DFT results

bismuth(III) sulfate (Bi2(SO4)3) [C2/c], (001)-oriented surface, Bi termination above O, from the bulk band edges
functional: HSE06
valence band maximum below the vacuum level: 8.14 eV

MgRu2O6 (magnesium ruthenium oxide) [P4_2/mnm], (101)-oriented surface, O termination above RuO, from the bulk band edges
functional: r2SCAN
valence band maximum below the vacuum level: 6.71 eV

defect chalcopyrite zinc thiogallate, (100)-oriented surface, a half layer of S termination above ZnGa2, from the bulk band edges
functional: HSE06
valence band maximum below the vacuum level: 7.82 eV

orthorhombic distrontium silicide, (101)-oriented surface, Sr termination above SrSi, from the bulk band edges
functional: HSE06
valence band maximum below the vacuum level: 2.56 eV

InGa2As3 (indium gallium arsenide) [Cc], (010)-oriented surface, InGaAs termination above As, from the bulk band edges
functional: HSE06
valence band maximum below the vacuum level: 5.22 eV

BaBi2F8 (barium bismuth fluoride) [C2/m], (110)-oriented surface, F termination above BiF, from the bulk band edges
functional: r2SCAN
valence band maximum below the vacuum level: 7.04 eV

low cristobalite (silicon dioxide), (100)-oriented surface, O termination above Si, from the bulk band edges
functional: HSE06
valence band maximum below the vacuum level: 10.28 eV
lab value: SiO2 (amorphous): ionisation energy = 9.4 eV

Ruddlesden-Popper SrLa2Al2O7 [I4/mmm], (001)-oriented surface, O termination above La, from the bulk band edges
functional: HSE06
valence band maximum below the vacuum level: 4.84 eV

BaWS4 (barium tungsten sulfide) [P2_1/c], (010)-oriented surface, S termination above S and S, from the bulk band edges
functional: HSE06
valence band maximum below the vacuum level: 6.79 eV

Ge2SeS [Pmc2_1], (012)-oriented surface, S termination above Se and Ge, from the bulk band edges
functional: HSE06
valence band maximum below the vacuum level: 5.59 eV
lab value: Ge2SeS (alloy, Pnma): ionisation energy = 5.6 eV (XPS)

BaSr5O6 (barium strontium oxide) [C2/m], (131)-oriented surface, BaSr5O6 termination above BaSr5O6, from the bulk band edges
functional: r2SCAN
valence band maximum below the vacuum level: 3.79 eV

BaRh2Si9 [C2/c], (021) surface, ending in Ba (out of BaRh) over Si, Rh (out of BaRh) and Si, from the bulk band edges
functional: r2SCAN
valence band maximum below the vacuum level: 3.02 eV